Simulation summary

- NaLa2TaO6 in I4/m: HSE06 calculated direct band gap 4.97 eV
- Au3SbS3 in R3c: HSE06 calculated direct band gap 2.31 eV
- NiSbP in Cc: HSE06 calculated direct band gap 1.24 eV
- CsBaI3 in Pnma: HSE06 calculated direct band gap 4.53 eV
- YGaTe2 in R-3m: HSE06 calculated direct band gap 1.35 eV
- Li2Cr3SbO8 in P4332: r2SCAN+U calculated direct band gap 3.18 eV
- Na2SnSe2 in P-3m1: HSE06 calculated direct band gap 1.85 eV
- lithium scandium oxide in I4_1/amd: HSE06 calculated direct band gap 5.86 eV, mass density 3.43 g cm⁻³, E_compound − E_competing phases -62 meV/atom
- Ba2SrWO6 in I4/m: HSE06 calculated direct band gap 4.45 eV
- ordered ZrI0.5Br1.5 in R3: HSE06 calculated direct band gap 0.78 eV
- AlPNCl5 in P-1: r2SCAN+rVV10 calculated direct band gap 4.51 eV
- tetragonal Sr2CaWO6: r2SCAN calculated direct band gap 3.58 eV [measured: Sr2CaWO6 (double perovskite, P21/c): band gap = 3.51 eV (powder, optical gap quoted from earlier work)]
- fluorite-type strontium difluoride: HSE06 calculated direct band gap 9.12 eV
- FrCrF4 in P-62m: r2SCAN+U+rVV10 calculated direct band gap 3.24 eV
- RbMn3CrO8 in P-3m1: r2SCAN+rVV10 calculated direct band gap 1.40 eV
- lead(II) tellurite in P4_1: PBE calculated direct band gap 2.95 eV
- Li5ReO6 in C2/m: r2SCANh calculated direct band gap 3.57 eV, calculated E_gap with SO coupling 3.40 eV, mass density 5.17 g cm⁻³, E_compound − E_competing phases -114 meV/atom
- MnGeN2 in Pna21: HSE06 calculated direct band gap 3.18 eV
- sodium germyl in R3m: HSE06 calculated direct band gap 3.51 eV
- Pb2(HF2)(PF6)F2 in P-1: HSE06 calculated direct band gap 6.97 eV
- KOH·H2O in Cmc2_1: r2SCAN+rVV10 calculated direct band gap 5.32 eV
- BaMn5O6 in C2: r2SCAN+U calculated direct band gap 1.37 eV
- Li2ZrSe2S in Immm: HSE06 calculated direct band gap 1.74 eV, mass density 4.18 g cm⁻³, E_compound − E_competing phases 27 meV/atom
- AgAuBr4 in P21/c: HSE06 calculated direct band gap 1.25 eV